{"compound": "MoRh5", "space_group": "No. 8", "method": "PET-OMat-S (machine-learned potential)", "ΔEf [eV atom⁻¹]": -0.13}
{"compound": "Fe3Co3Mg2C2", "space_group": "No. 99", "method": "GGA-PBEsol", "ΔEf [eV atom⁻¹]": -0.07}
{"compound": "PtFe", "space_group": "No. 221", "lab value": "PtFe (P4/mmm): formation enthalpy -46 kJ/mol (high-temperature direct synthesis calorimetry)", "method": "GGA-PBEsol", "remark": "not the ground state", "ΔEf [eV atom⁻¹]": -0.01}
{"compound": "ordered GeZr0.5Hf0.5O3", "space_group": "No. 25", "method": "SevenNet-0 (machine-learned potential)", "ΔEf [eV atom⁻¹]": -2.32}